Calculated properties

We ran an optimally tuned hybrid with spin-orbit coupling on calciotantite (CaTa₄O₁₁) (at the r2SCAN geometry) and found that its computed least direct gap is 5.71 eV. As measured, it has a band gap of 4.5 eV (optical transmission).